Simulation summary

compound	symmetry	method	remark	highest phonon wavenumber at q = 0 (without LO–TO splitting) [1/cm]	observed
Zn3TeO6	R3	DFT-r2SCAN	without LO-TO splitting	697	-
intermetallic MgZrIrAl	F-43m	DFT-r2SCAN	without LO-TO splitting	338	-
AgPb2Br5	C2/c	r2SCAN+rVV10	without LO-TO splitting	139	-
ordered W0.5Mo0.5S2	Cmm2	r2SCAN+rVV10	without LO-TO splitting	458	-
thallium monofluoride (TlF)	Pbcm	r2SCAN+rVV10	without LO-TO splitting	222	-
Pb2HgO2I2	C2/m	r2SCAN+rVV10	without LO-TO splitting	504	-
Ba2CuO2Cl	R-3m	DFT-r2SCAN	without LO-TO splitting	645	-
Fr3Mn2I8 (francium manganese iodide)	R-3m	r2SCAN+U+rVV10	has imaginary modes; without LO-TO splitting	222	-
Bi3O3S	R-3	DFT-r2SCAN	has imaginary modes; without LO-TO splitting	489	-
SrSnSeS	Pmm2	r2SCAN+rVV10	has imaginary modes; without LO-TO splitting	215	-
Zn2GaV3O8 (zinc gallium vanadium oxide)	R-3	r2SCAN+U	without LO-TO splitting	683	-
ordered AlSb0.5As0.5	I-42d	r2SCAN+rVV10	without LO-TO splitting	369	-
smirnite (Bi2O2(TeO3))	-	r2SCAN+rVV10	without LO-TO splitting	766	Bi2O2(TeO3) (Aem2): highest zone-centre phonon = 762 cm⁻¹ (nanostructure, 20 nm, Raman)
dimanganese trisulfate (Mn2(SO4)3)	R-3	r2SCAN+U	without LO-TO splitting	1281	-
BiInO3	Pna21	DFT-r2SCAN	without LO-TO splitting	595	-
BaYMn2O5	P4/nmm	r2SCAN+U	without LO-TO splitting	562	-
gadolinium fluoride sulfate (Gd(SO4)F)	Pnma	DFT-r2SCAN	without LO-TO splitting	1265	-
Ba3Tb2O5Cl2	I4/mmm	DFT-r2SCAN	has imaginary modes; without LO-TO splitting	685	-
K3NpO4(OH)2·2H2O	P21/c	DFT-r2SCAN	without LO-TO splitting	3560	-
Na3Sr3GaP4 (sodium strontium gallium phosphide)	P63mc	r2SCAN+rVV10	without LO-TO splitting	308	-
copper cobaltite (CuCo2O4)	Imma	r2SCAN+U	without LO-TO splitting	665	CuCo2O4 (alloy, Fd-3m): highest zone-centre phonon = 681 cm⁻¹ (Raman at room temperature)
calcium orthoarsenate (Ca3(AsO4)2)	R-3m	DFT-r2SCAN	has imaginary modes; without LO-TO splitting	915	-
YbCoGa5	P4/mmm	DFT-r2SCAN	without LO-TO splitting	254	-
germanium(IV) oxide (GeO2)	Cc	DFT-r2SCAN	without LO-TO splitting	1009	GeO2 (rutile, P42/mnm): highest zone-centre phonon = 870 cm⁻¹ (B2g Raman)